Calculated properties

Crystal	Symmetry	System	experiment	Method	Remark	Result
ZrVH<sub>4</sub>	R-3m, #166	-	-	PET-OMat-S (machine-learned potential)	-	atomic volume 7.8 Å³/atom
LiZrNbCu	Pmm2, #25	(010) face, 10.9 Å thick layer	-	DFT (r2SCAN)	doubtful: it includes the strain energy of another functional's geometry	surface formation energy 1.42 J/m^2
scheelite-type PbWO<sub>4</sub>	-	-	volume 14.91 Å³/atom (diffraction)	DFT (PBEsol)	-	atomic volume 14.8 Å³/atom
FePdSi4	R-3m	neutral Pd vacancy, 24-atom cell, from the pure elements	-	DFT (PBEsol)	-	E<sub>f</sub> 2.89 eV